Simulation summary

With r2SCAN meta-GGA, we obtain for rhombohedral Cr3InZn2S8 (R-3m, No. 166) (remark: without LO-TO splitting) a maximum zone-center phonon frequency (no LO-TO splitting) of 380 cm-1.

With r2SCANh, we obtain for monoclinic TaHoCa2O6 (P21/c, No. 14) (remark: without LO-TO splitting) a maximum zone-center phonon frequency (no LO-TO splitting) of 807 cm-1.

Calculations on ordered chalcopyrite zinc tin phosphide with HSEsol (remark: without LO-TO splitting) yield a maximum zone-center phonon frequency (no LO-TO splitting) of 369 cm-1.

With r2SCAN+U, we obtain for triclinic Ti2CrO5 (P-1, No. 2) (remark: without LO-TO splitting) a maximum zone-center phonon frequency (no LO-TO splitting) of 753 cm-1.

With r2SCANh, we obtain for rhombohedral BiBa2SbO6 (remark: without LO-TO splitting) a maximum zone-center phonon frequency (no LO-TO splitting) of 706 cm-1.

With r2SCAN meta-GGA, we obtain for monoclinic zinc diarsenide (remark: without LO-TO splitting) a maximum zone-center phonon frequency (no LO-TO splitting) of 271 cm-1.

Calculations on BaZnO2 (P3121) with B3LYP (remark: without LO-TO splitting) yield a maximum zone-center phonon frequency (no LO-TO splitting) of 603 cm-1.

Calculations on rhombohedral ordered Hg0.5Cd0.5Te (R3m, No. 160) with HSEsol (remark: without LO-TO splitting) yield a maximum zone-center phonon frequency (no LO-TO splitting) of 147 cm-1.

Calculations on triclinic WTaO5 (P-1, No. 2) with r2SCAN+U (remark: without LO-TO splitting) yield a maximum zone-center phonon frequency (no LO-TO splitting) of 946 cm-1.

Calculations on monoclinic rubidium tetratitanate (C2/m, No. 12) with r2SCANh (remark: without LO-TO splitting) yield a maximum zone-center phonon frequency (no LO-TO splitting) of 935 cm-1.

Calculations on orthorhombic TiBaOF4 (Pbcn, No. 60) with HSE06 hybrid DFT (remark: without LO-TO splitting) yield a maximum zone-center phonon frequency (no LO-TO splitting) of 817 cm-1.

Calculations on trigonal calcium pyroniobate (P-31m, No. 162) with r2SCAN meta-GGA (remark: without LO-TO splitting) yield a maximum zone-center phonon frequency (no LO-TO splitting) of 912 cm-1.

Calculations on orthorhombic ordered Mg0.5Zn0.5S (Pna21, No. 33) with r2SCANh (remark: without LO-TO splitting) yield a maximum zone-center phonon frequency (no LO-TO splitting) of 365 cm-1.

Calculations on tetragonal ordered AlSb0.5As0.5 (P-4m2, No. 115) with HSEsol (remark: without LO-TO splitting) yield a maximum zone-center phonon frequency (no LO-TO splitting) of 371 cm-1.

Calculations on monoclinic Ca2Ge3O8 (C2/m, No. 12) with r2SCAN meta-GGA (remark: without LO-TO splitting) yield a maximum zone-center phonon frequency (no LO-TO splitting) of 705 cm-1.

Calculations on Rb3TlBe2F8 (P-3m1) with r2SCAN0 (remark: without LO-TO splitting) yield a maximum zone-center phonon frequency (no LO-TO splitting) of 912 cm-1.

Calculations on mcbirneyite (copper(II) orthovanadate) with r2SCAN+U (remark: without LO-TO splitting) yield a maximum zone-center phonon frequency (no LO-TO splitting) of 916 cm-1.

With r2SCAN+U, we obtain for γ-cobalt metavanadate (P-1, No. 2) (remark: without LO-TO splitting) a maximum zone-center phonon frequency (no LO-TO splitting) of 991 cm-1.

With r2SCAN meta-GGA, we obtain for orthorhombic ScAsO3 (Pnma, No. 62) (remark: without LO-TO splitting) a maximum zone-center phonon frequency (no LO-TO splitting) of 675 cm-1.

With r2SCAN+rVV10, we obtain for rhombohedral InYTe3 (R3m, No. 160) (remark: without LO-TO splitting) a maximum zone-center phonon frequency (no LO-TO splitting) of 189 cm-1.

With r2SCAN meta-GGA, we obtain for CaZrV2O8 (I-4m2) (remark: without LO-TO splitting) a maximum zone-center phonon frequency (no LO-TO splitting) of 921 cm-1.

Calculations on orthorhombic Lu2BaO4 (Pnma, No. 62) with r2SCANh (remark: without LO-TO splitting) yield a maximum zone-center phonon frequency (no LO-TO splitting) of 589 cm-1.

Calculations on monoclinic CsCrS2O8 (C2/m, No. 12) with r2SCAN+U (remark: without LO-TO splitting) yield a maximum zone-center phonon frequency (no LO-TO splitting) of 1276 cm-1.

Calculations on tetragonal Al2TeS2 (I41md, No. 109) with r2SCAN+rVV10 (remark: without LO-TO splitting) yield a maximum zone-center phonon frequency (no LO-TO splitting) of 483 cm-1.

Calculations on tetragonal Cd5OS4 (I-4m2, No. 119) with r2SCAN+rVV10 (remark: without LO-TO splitting) yield a maximum zone-center phonon frequency (no LO-TO splitting) of 385 cm-1.

With r2SCAN meta-GGA, we obtain for cubic BeCd3Se4 (P-43m, No. 215) (remark: without LO-TO splitting) a maximum zone-center phonon frequency (no LO-TO splitting) of 414 cm-1.

With HSE06 hybrid DFT, we obtain for ErAgW2O8 (C2/m) (remark: without LO-TO splitting) a maximum zone-center phonon frequency (no LO-TO splitting) of 961 cm-1.

With r2SCAN+rVV10, we obtain for YInSe3 (Pnma) (remark: without LO-TO splitting) a maximum zone-center phonon frequency (no LO-TO splitting) of 217 cm-1.

Calculations on h-ferroferric oxide (Cmcm, No. 63) with r2SCAN+U (remark: without LO-TO splitting) yield a maximum zone-center phonon frequency (no LO-TO splitting) of 617 cm-1. Experimentally, Fe3O4 (inverse spinel, Fd-3m) has a highest zone-centre phonon of 664.9 cm⁻¹ (A1g Raman mode, Raman spectroscopy).

With r2SCANh, we obtain for ZnGeAsP (I212121) (remark: without LO-TO splitting) a maximum zone-center phonon frequency (no LO-TO splitting) of 370 cm-1.

Calculations on α-gallium germanium telluride with r2SCAN meta-GGA (remark: without LO-TO splitting) yield a maximum zone-center phonon frequency (no LO-TO splitting) of 294 cm-1. Measurements on GaGeTe (R-3m) find a highest zone-centre phonon of 296 cm⁻¹ (alpha, trigonal layered, 300 K, Raman scattering).

With r2SCANh, we obtain for orthorhombic Nb4Ti3BaO17 (Cmcm, No. 63) (remark: without LO-TO splitting) a maximum zone-center phonon frequency (no LO-TO splitting) of 927 cm-1.